First-principles data

With DFT (PBEsol), we obtain for Hg2 S1 Se3 Zn2 in R3m (remark: without LO-TO splitting) a top optical phonon of 305 cm⁻¹. With SevenNet-l3i5 (machine-learned potential), we obtain for Ba2 F1 Lu1 O3 in P4/nmm (remark: without LO-TO splitting) a top optical phonon of 559 cm⁻¹. With DFT (PBEsol), we obtain for Li2 Na1 Rh3 Se6 in R-3 (remark: without LO-TO splitting) a top optical phonon of 255 cm⁻¹. Calculations on F4 Sn1 in C2/c (at 2 GPa) with PET-OMat-S+D3(BJ) (machine-learned potential) (remark: without LO-TO splitting) yield a top optical phonon of 513 cm⁻¹. Calculations on C4H8N10O8 in P-1 with rVV10 (remark: without LO-TO splitting) yield a top optical phonon of 3344 cm⁻¹. With HSE06+D3, we obtain for C1 Cl1 N1 in I4mm (remark: without LO-TO splitting) a top optical phonon of 2341 cm⁻¹. When C1 Cl1 N1 (Pmmn) is measured, the highest zone-centre phonon is 2210 cm⁻¹ (polycrystal, 78 K, Raman). With DFT (PBEsol), we obtain for Hf1 O3 Zn1 in R3c (remark: without LO-TO splitting) a top optical phonon of 757 cm⁻¹. Calculations on Cr1 Hf2 Si2 in C2/m with PET-OMat-S (machine-learned potential) (remark: without LO-TO splitting) yield a top optical phonon of 443 cm⁻¹. Calculations on SnHg4SeTe4 in Imm2 with DFT (PBEsol) (remark: without LO-TO splitting) yield a top optical phonon of 145 cm⁻¹. Calculations on Cr3 Ni1 in Pm-3n with DFT (PBEsol) (remark: without LO-TO splitting) yield a top optical phonon of 302 cm⁻¹. Calculations on Cr1 F6 Mn1 in R-3 with PET-OMat-S (machine-learned potential) (remark: without LO-TO splitting) yield a top optical phonon of 532 cm⁻¹. With PET-OMat-S (machine-learned potential), we obtain for Ba1 Mo1 O6 Sb1 in P-31c (remark: without LO-TO splitting) a top optical phonon of 686 cm⁻¹. Calculations on C1 N3 Nb1 Zr3 in P4/mmm with DFT (PBEsol) (remark: without LO-TO splitting) yield a top optical phonon of 586 cm⁻¹. Calculations on Cu2 Ga1 Pt2 in R-3m with DFT (PBEsol) (remark: without LO-TO splitting) yield a top optical phonon of 245 cm⁻¹. With DFT-LDA, we obtain for AgAuSnO2 in C2/c (remark: doubtful: it relaxed to a cell whose proportions differ from the given one's by over 8%; without LO-TO splitting) a top optical phonon of 555 cm⁻¹. With DFT (PBEsol), we obtain for Ga2 Pd1 Pt1 V2 in P-6m2 (remark: not the ground state; doubtful; without LO-TO splitting) a top optical phonon of 242 cm⁻¹.